First-principles data

formula, symmetry, case, theory, remark, mean atomic volume [Å³/atom], experiment
Ga₆NiGd₄Si₆, Im3̄m, -, PBE+U, -, 18.3, -
BaSrZr2O6, Imm2, -2% biaxial strain in the (010) plane, SevenNet-l3i5+D3(BJ) (machine-learned potential), -, 14.2, -
Co₆FeMn, P4/mmm, -, GGA-PBEsol, -, 10.3, -
fully lithiated graphite (LiC₆), -, "(0001) biaxial strain, ε = +3%", GFN1-xTB (tight binding), -, 9.0, -
SnGe₄C, P3m1, -, GGA-PBEsol, -, 20.9, -
cubic barium disilicide, -, -, WC, -, 24.9, BaSi2 (P-3m1): volume 25.20 Å³/atom (diffraction)
PtIrW₅Nb, Pmm2, -, GGA-PBE, -, 16.1, -
Fe₂Si₅, P4/mmm, -, GGA-PBE, -, 13.2, -
LuScO₃, R32, -, GGA-PBE, -, 13.0, -
MnFePt2, I-4m2, -, GGA-PBE, not the ground state, 14.5, -
AlIn₂YN₄, Pmm2, -, PET-OMat-S (machine-learned potential), -, 12.5, -
wurtzite HgSe, P63mc, -, PBE+D3(BJ), -, 29.6, HgSe (F-43m): volume 27.98 Å³/atom (diffraction)
MoWNb₂O₈, C2/m, -, GGA-PBE, -, 11.6, -
h-tungsten trioxide, P6/mmm, -, SevenNet-0 (machine-learned potential), -, 15.7, volume 14.99 Å³/atom (diffraction)
TiZr₃N₄, P4/mmm, "(001) biaxial strain, ε = -0.75%", GGA-PBE, -, 11.5, -
TiZr₂HfSe₈, Amm2, -, vdW-DF, -, 29.0, -
PbNaLi₂, Fm3̄m, -, r²SCAN, -, 21.3, -
Al₂Ga₄P₅Sb, Cm, "(010) biaxial strain, ε = -0.8%", GFN1-xTB (tight binding), -, 22.6, -
Au3CuSn4, P2/m, -3% uniaxial strain along [001], r²SCAN, -, 21.8, -
FeMn, Pm3̄m, -, LDA, -, 10.3, -
TiWO₄, Cmmm, "(010) biaxial strain, ε = +2%", PET-OMat-S (machine-learned potential), doubtful: it relaxed to a cell whose proportions differ from the given one's by over 8%, 11.9, -
SnPb₅S₄Se₂, C2/m, -, SevenNet-l3i5 (machine-learned potential), -, 27.7, -
K2CuBiCl6, Fm-3m, -, SevenNet-l3i5 (machine-learned potential), -, 28.6, -
TaNb3As2P2, Cm, -0.8% uniaxial strain along [100], GGA-PBE, -, 16.7, -